DFT results

Formula, Symmetry, Case, Theory, Remark, Result, lab value
Rb2K4Co2O5, P42/mnm, -, r2SCAN meta-GGA, -, largest spin moment on one atom 2.450 μB, -
PtSe2 (platinum diselenide), -, nanosheet, PW91, -, ionization potential 5.7 eV, -
SnSi5Ge6, Pm, uniaxially strained by -1.6% along [100], r2SCAN meta-GGA, -, lattice constant a 6.798 Å; lattice constant b 4.001 Å; lattice constant c 9.789 Å; density 4.335 g/cm³; mean distance to the nearest neighbour 2.405 Å; shortest distance from Si to its first shell of neighbours 2.349 Å, -
CuPt-ordered GaAlAs2, R3m, "+3.6% uniaxial strain along [0001], other dimensions held", GW (G0W0 from PBE), -, theoretical band gap 1.4 eV, -
Cd3Hg3S4Se2, Cm, -, Stillinger-Weber (force field), -, volume 26 Å³ per atom, -
FeCoB2, P21/m, uniaxially strained by +3% along [100], r²SCAN+rVV10, doubtful, net moment 0.3 μB per atom, -
NaLiFe4O6, P-3m1, -, DFT (PBE), -, volume 10 Å³ per atom, -
Sn3Ge3Si4, Imm2, -1.5% biaxial strain in the (001) plane, DFT (PBEsol), -, "density of states within about 0.2 eV of the Fermi level 0.083 states/eV per atom; energy relative to the unstrained cell 4.198 meV/atom; mean in-plane stress, positive in tension -1.682 GPa", -
Na3Bi2, C2/c, uniaxially strained by +2.4% along [100], DFT (PBEsol), -, longest distance from Na to its first shell of neighbours 4.003 Å; mean transverse strain -0.695 %, -
cubic calcium stannate, -, -, DFT (PBEsol), -, lattice constant a 4.023 Å; density 5.273 g/cm³; mean distance to the nearest neighbour 2.178 Å, "a = 3.8 Å (diffraction); CaSnO3 (perovskite type, Pnma): density = 5.572 g/cm³ (X-ray cell volume)"
HfNiSi, F-43m, "+3% (001) biaxial strain, out-of-plane dimension fixed", SevenNet-0 (machine-learned potential), -, "energy relative to the unstrained cell 29.09 meV/atom; mean in-plane stress, positive in tension 8.917 GPa", -
Ta2MoCo9, R3m, -, EAM (force field), -, lowest optical phonon at the zone centre (negative if imaginary) 81.51 cm⁻¹, -